First-principles data

SrRu3Ga2 (P6/mmm) by r2SCAN => DOS within ~0.2 eV of EF 0.589 states/eV per atom, degree of spin polarisation around EF -33.22 %, largest atomic spin magnetic moment 1.040 μ_B
CdI2-type silicon disulfide, uniaxial [11-20] strain of +2.25%, laterally clamped by rev-vdW-DF2 => calculated energy band gap 1.10 eV
ordered Cd0.125Zn0.875Te (P3m1) by r2SCAN => calculated density 5.620 g/cm^3, average nearest-neighbor distance ⟨dNN⟩ 2.660 Å, lattice parameter a 4.346 Å, c-axis length 28.73 Å, mean Te-site bond distance (CN = 4) 2.674 Å
Ga3AlSb4 (Amm2) by PBEsol (remark: without LO-TO splitting) => top zone-centre optical mode 320 cm^-1
CsY2TlS4 (P-6m2), in the unit cell of CsY2TlSe4 by B3PW91 => calculated minimum direct band gap 3.808 eV
NiSbO2 (C222_1) by v2-sregTM => net spin moment 0.26 μ_B/atom
Ti2W2CN3 (Pmm2) by r2SCAN => calculated energy band gap 0.00 eV
TiSi2-type titanium digermanide by AM05 => V/N 15.6 Å³ per atom [observed: volume 15.97 Å³/atom (diffraction)]
VCrIr3Mn3 (P-6m2), uniaxial [11-20] strain of -1% by HISS (remark: doubtful: the cells may differ in a second way, such as a distortion that only some of them made, so their differences needn't come from the stated change) => V/N 12.4 Å³ per atom
In4GaP3Sb2 (R3m), +1.6% biaxial strain in the (11-20) plane by r2SCAN+D4 => strain energy Es 4.777 meV per atom, average in-plane stress (σxx + σyy)/2 (tensile > 0) 1.760 GPa
ordered Mg0.5Hg0.5S0.25Se0.25Te0.5 (Cmm2) by TASK => mh* (harmonic average over directions) 0.334 m₀
barium peroxide (BaO2) (Cmcm) by r2SCAN => formation energy from the elements -2.01 eV/atom [observed: BaO2 (I4/mmm): formation enthalpy -634.2 kJ/mol (298 K, Kubaschewski thermochemical tables)]